Calculated properties

At the r2SCAN meta-GGA level, AgHg2GaSe3S (space group Cm, #8) shows an average volume per atom of 26.2 Å^3/atom. According to DFT (PBEsol), LaYInGe (space group Amm2, #38) has an average volume per atom of 26.8 Å^3/atom. At the DFT-LDA level, Cs2HgPbSe4 (space group I-4) shows an average volume per atom of 34.1 Å^3/atom. According to r2SCAN meta-GGA, BeCd3S4 (space group P-43m, #215) ((001) in-plane biaxial strain of -0.5%) has an average volume per atom of 22.1 Å^3/atom. According to DFT (PBEsol), TlK4CuO2S (space group P4/mmm) has an average volume per atom of 26.3 Å^3/atom. According to DFT (PBEsol), PbSe (space group R-3m, #166) has an average volume per atom of 28.4 Å^3/atom. In experiments on PbSe (Fm-3m), the volume is 28.67 Å³/atom (298 K, diffraction). At the DFT (PBEsol) level, B2NP (space group P-4m2, #115) shows an average volume per atom of 8.6 Å^3/atom. According to r2SCAN meta-GGA, Ga2Al5P4As3 (space group R3m, #160) has an average volume per atom of 21.5 Å^3/atom. At the HSE06 hybrid DFT level, Cs2LiGaCl6 (space group Fm-3m, #225) (pressurized to 1 GPa) shows an average volume per atom of 25.5 Å^3/atom. According to r2SCAN+D4, Sr2CaGaN3 (space group P4/mmm, #123) has an average volume per atom of 18.2 Å^3/atom. At the DFT (PBEsol) level, CuTlO2 (space group R-3m, #166) shows an average volume per atom of 15.3 Å^3/atom. At the optB88-vdW level, TiPdGe (space group F-43m) shows an average volume per atom of 17.7 Å^3/atom. Experimentally, TiPdGe (P-62m) has a volume of 15.52 Å³/atom (293 K, diffraction). According to HSE06 hybrid DFT, WPd2In (space group P4/mmm, #123) has an average volume per atom of 16.1 Å^3/atom. At the mBEEF level, Ni3Ga2In (space group P4/mmm, #123) shows an average volume per atom of 12.9 Å^3/atom. At the PET-OMAD-S (machine-learned potential) level, Mg2PbS3 (space group P-3m1, #164) ((0001) in-plane biaxial strain of +1%) shows an average volume per atom of 20.3 Å^3/atom. At the optB88-vdW level, CsN3 (space group R-3m, #166) shows an average volume per atom of 26.7 Å^3/atom.